Simulation summary

In the lab, W (Pm-3n) shows a volume of 16.42 Å³/atom (diffraction). Within r2SCAN, W (Pm-3n) is found to have a mean atomic volume of 16.1 Å^3/atom. Within r2SCAN, the point defect Vac_Mo^{0} (site 1 of 2) in Ti2SiMoC4 (#156) (48-atom cell) is found to have a mean outward relaxation of the nearest neighbours around the defect of 0.231 Å and a largest host-atom relaxation distance of 0.298 Å. Within HSE12, the (100) surface of SrPdCuGe2 (I-4m2) (8.6 Å film) is found to have a work function of 3.88 eV. The (010) surface of LiAuP2 (C2/m) (14.5 Å film) was studied in TM (remark: doubtful: it includes the strain energy of another functional's geometry), where its surface energy equals 0.98 J m⁻². The point defect W_Pt in PtMn (#123) (1 in 16) was studied in HISS, where its spin polarisation of the electronic states near the Fermi level equals -1.49 % and its total spin magnetic moment of the cell equals 1.569 Bohr magnetons. Within DD-r2SCANH, Rb2AgCrCl6 (#225) is found to have a computed maximum gap around the Fermi energy of 3.863 eV, a computed energy separation between the highest filled and lowest empty states of 3.863 eV and a maximum spin magnetic moment on a single atom of 3.029 Bohr magnetons. Within PBEsol, Sc3Sb2S (P-3m1) is found to have a stiffness matrix element C33 of 127.8 GPa, a stiffness matrix element C44 of 68.10 GPa, a Poisson's ratio (Voigt–Reuss–Hill average) of 0.262, a polycrystalline longitudinal sound velocity of 5.221 km/s, a polycrystalline shear wave velocity of 2.963 km/s and an elastic Debye temperature θD of 351.3 K. The point defect Ge_Te^{0} in a sheet of GeRhTe3 (30-atom cell) was studied in HSE06, where its computed maximum gap around the Fermi energy equals 0.814 eV and its computed energy separation between the highest filled and lowest empty states equals 0.814 eV.